DFT results

Compound	Space group	Case	observed	Method	Remark	Result
Al2Ga3In2P7	#160	-	-	PET-MAD-S 1.6 (machine-learned potential)	without LO-TO splitting	highest phonon wavenumber at q = 0 (without LO–TO splitting) 459 cm-1
TiTa3N4	P-6m2	-	-	GGA-PBEsol	-	basal-plane resistivity due to electron-phonon scattering at room temperature 25.40 μΩ·cm; phonon-limited resistivity along the c axis at room temperature 307.1 μΩ·cm; electron-phonon coupling constant λ 0.428; mean free path l_e of conduction electrons at room temperature 5.289 nm
hexagonal lithium peroxide	-	-	volume = 8.37 Å³/atom (diffraction)	r2SCAN+D3(BJ)-ATM	-	cell volume per atom 8 A^3/atom
GaScN2	#12	with the lattice vectors of ScInN2	-	DD-RSH-CAM	-	calculated direct gap E_g,dir 1.992 eV
RuAu2Br6	#148	-	-	rVV10	-	maximum local spin moment 0.477 Bohr magnetons
Mn2LaGe2N	#65	-	-	HSE03	-	density of states N(E) averaged over approximately E_F ± 0.4 eV 0.419 states/eV per atom; maximum local spin moment 3.775 Bohr magnetons
Ga4In3P6As	#160	-	-	RS-DDH	-	calculated direct gap E_g,dir 1.342 eV
YLi3Sb2	#164	-	-	WC	-	density of states N(E) averaged over approximately E_F ± 0.2 eV 0.066 states/eV per atom
Sn3Pd2Mg2Sr2Ge	#5	-	-	PET-OMat-S (machine-learned potential)	-	cell volume per atom 25 A^3/atom
AuAsCO	#11	-	-	LDA	-	cell volume per atom 19 A^3/atom
PtTi4	#166	-	-	GGA-PBEsol	without LO-TO splitting	highest phonon wavenumber at q = 0 (without LO–TO splitting) 260 cm-1
RuMnHf2	#225	-	-	WC	-	magnetic moment per atom 0.1 μ_B/atom
MgCsRbBrCl3	#107	+3% isotropic strain within the (001) plane	-	DD-r2SCANH	-	calculated E_gap 7.7 eV
Pb8ZrHf3	#8	-	-	GGA-PBEsol	-	density of states N(E) averaged over approximately E_F ± 0.4 eV 0.465 states/eV per atom; highest phonon frequency at q = 0 for the cell used in the calculation 154.0 cm-1; formation energy referenced to the Cmcm phases of ZrPb2 and HfPb2 0.013 meV per atom
Pb3SnCl8	#8	-	-	GGA-PBEsol	-	hole conductivity effective mass (directional harmonic mean) 2.069 m_e; isotropic shear modulus μ (Hill approximation) 8.98 GPa; E_VRH 23.99 GPa; highest phonon frequency at q = 0 for the cell used in the calculation 201.8 cm-1; formation energy referenced to the P21/m phases of PbCl2 and SnCl2 1.181 meV per atom; Hill-averaged Poisson ratio 0.336
Sn2Mg3Se5	#166	-	-	r²SCAN	-	ΔE_f -1.0 eV/atom
TlHg2CuTe4	#8	-	-	r²SCAN	-	cell volume per atom 33 A^3/atom
Hf3PtS3Se5	P3m1	-	-	r2SCAN+rVV10	-	electron band mass 0.58 m_e
NiAlLa2O6	#12	-	-	GGA-PBEsol	doubtful: the cell and its end members may not have kept one structure	formation energy referenced to the Imma phases of LaNiO3 and LaAlO3 56.28 meV per atom
Li2NaN9	#12	-	-	optPBE-vdW	-	cell volume per atom 12 A^3/atom
ZnAu2Al	P4/mmm	-	-	HSE	without LO-TO splitting	highest phonon wavenumber at q = 0 (without LO–TO splitting) 215 cm-1
Mn2ReFeB4	Pm	-	-	r²SCAN	-	ΔE_f -0.4 eV/atom
Zr2HfY	#123	-	-	GGA-PBEsol	-	Debye temperature Θ_D from the average sound velocity 250.8 K
RbKH2F4	#97	pressurized to 8 GPa	-	r²SCAN	-	low-frequency dielectric constant 5
In2PbICl5	P1	-	-	r²SCAN	-	average high-frequency dielectric constant 3.994; long-wavelength index of refraction (isotropic average) 1.998
Pb2KRbS3	#8	-	-	r2SCAN+SOC	-	ΔE_f -0.9 eV/atom
In2Ge2Ga2TeSe5	#38	-	-	PET-MAD-S 1.6 (machine-learned potential)	doubtful: the cell and its end members may not have kept one structure	formation energy referenced to the I4mm phases of InGeGaTe3 and InGeGaSe3 -1.424 meV per atom
GaInZnSe3Te	#1	-	-	GGA-PBEsol	doubtful	average high-frequency dielectric constant 8.670; long-wavelength index of refraction (isotropic average) 2.945
ZnHg5S2Te4	#156	-	-	r²SCAN	-	D_calc 7.326 g/cm^3; mean distance to the closest neighbouring atom 2.645 Å; a-axis length 4.442 Å; cell parameter along the c axis 21.79 Å; average distance from the Hg site to its 4 nearest neighbors 2.751 Å
AlCo2Mn	#225	-1.2% isotropic strain within the (111) plane	-	r²SCAN	-	density of states N(E) averaged over approximately E_F ± 0.2 eV 0.524 states/eV per atom; mean Fermi speed 1.899 10⁵ m/s; spin polarization P close to the Fermi level 40.73 %; maximum local spin moment 2.874 Bohr magnetons; strain energy per atom 4.901 meV per atom; average in-plane stress (tensile positive) -5.980 GPa
YMg2	#191	-	-	HSE	-	elastic stiffness constant C13 22.51 GPa; elastic stiffness constant C33 52.14 GPa; elastic stiffness constant C44 21.50 GPa; Hill-averaged Poisson ratio 0.222; polycrystalline longitudinal sound velocity 5.129 km s⁻¹; polycrystalline shear wave velocity 3.066 km s⁻¹
NbTa3	#225	-	-	PET-OMAD-S (machine-learned potential)	-	min. optical phonon freq. at Γ (imag. as negative) 95.32 cm-1